Simulation summary

formula & symmetry & case & expt. & theory & remark & result \\
\hline
ordered Sn$_{0.5}$Si$_{2.5}$C & Cm & -1.5% (001) biaxial strain & - & GFN1-xTB (tight binding) & - & calculated VBM–CBM gap 0.0 eV \\
MnCu2 & Pnma & +4.5% uniaxial strain along [100] & - & PBE & - & atomic volume 13 Å³/atom \\
O6 Pb5 Sn1 & - & ultrathin sheet & - & PBE & doubtful & ionization potential 4.1 eV \\
O6 Ru1 Sn1 Sr2 & Fm$\bar{3}$m & - & - & LDA & - & magnetic moment 0.2 μB/atom \\
NbWMoSi6 & Imm2 & at 8 GPa & - & MS2 & - & density of states N(E) averaged over approximately E$_{F}$ ± 0.2 eV 0.236 states/eV per atom \\
ZrTi3V2N6 & Pmm2 & -0.8% biaxial strain in the (001) plane & - & PBEsol & - & unit-cell parameter a 2.967 Å; lattice parameter b 4.211 Å; unit-cell parameter c 9.021 Å; ρ$_{calc}$ 6.199 g/cm³; average nearest-neighbor distance 2.071 Å; shortest bond length from N to its first coordination sphere 2.021 Å \\
In2 Pt3 & P6$_{3}$/mmc & ε = -2.25% along [0001], all other strain components zero & - & PBEsol & - & E(ε) − E(0) 7.162 meV per atom; σ$_{uniaxial}$ (tensile > 0) -5.620 GPa \\
ordered Sc$_{0.75}$In$_{0.25}$N & Cmmm & - & - & PBEsol0 & - & calculated VBM–CBM gap 2.5 eV \\
Na1 Nb1 O3 & R3m & - & - & PBEsol & - & ΔE (vs. Pm$\bar{3}$m phase) -7.20 meV per atom \\
Mn & Im$\bar{3}$m & - & - & r2SCAN & doubtful: it includes the strain energy of another functional's geometry & ΔE (vs. P4132 phase) 62.75 meV per atom \\
Ag1 Co2 Rh1 & P3m1 & - & - & PBEsol & - & unit-cell parameter a 2.647 Å; unit-cell parameter c 8.565 Å; ρ$_{calc}$ 10.50 g/cm³; average nearest-neighbor distance 2.497 Å \\
BaPtCd & P-6m2 & - & - & MACE-MPA-0 (machine-learned potential) & - & atomic volume 29 Å³/atom \\
B1 N1 & P6$_{3}$/mmc & +2% biaxial (0001) strain at constant perpendicular cell length & - & r²SCAN+rVV10 & - & E(ε) − E(0) 23.84 meV per atom; ⟨σ$_{∥}$⟩ (tension positive) 20.47 GPa \\
TlYS2 & R-3m & - & - & HSE06 & - & calculated min. direct gap 3.288 eV \\
ordered MoSe$_{1.5}$Te$_{0.5}$ & P3m1 & - & MoSe1.5Te0.5 (alloy, P63/mmc): optical gap 1.42 eV (1 layer, photoluminescence peak) & GW (G₀W₀@LDA) & - & calculated VBM–CBM gap 0.9 eV \\
ordered Zr$_{0.5}$Ti$_{0.5}$Cu & Cm & +1% uniaxial deformation along [001] & - & PBEsol & - & density of states N(E) averaged over approximately E$_{F}$ ± 0.4 eV 1.013 states/eV per atom; maximum site-projected spin moment 0.000 μ_B; E(ε) − E(0) -0.885 meV per atom; σ$_{uniaxial}$ (tensile > 0) -0.121 GPa \\